CsLaIn2I6 (space group R3, No. 146) by HSE03 → calculated min. direct gap 2.905 eV
KAuC2 (space group P42/mmc, No. 131) by HISS → calculated min. direct gap 3.212 eV
chalcopyrite MgSiAs2, 0.5 GPa by HSE06 → calculated min. direct gap 1.790 eV [lab value: MgSiAs2 (I-42d) at ambient pressure: band gap = 1.83 eV]
half-Heusler HfIrSb by DD-RSH-CAM → calculated min. direct gap 1.612 eV
ordered MgSnS0.5Se1.5 (space group Pmm2, No. 25) by HISS → calculated min. direct gap 1.466 eV, direction-averaged hole mass mh (harmonic mean) 0.264 mₑ
ZnSiN2 (space group I-42d, No. 122), +1% (001) biaxial strain by HSE06 → calculated min. direct gap 4.714 eV
HgTl2PbCl4 (space group C2/m, No. 12), (100) plane strained biaxially by -3%, remaining dimensions unchanged by GW (G₀W₀@HSE06) → calculated min. direct gap 3.772 eV
SnHfSi2O8 (space group Cmmm, No. 65), at the lattice parameters of SnGeSi2O8 by PBEsol → calculated min. direct gap 3.515 eV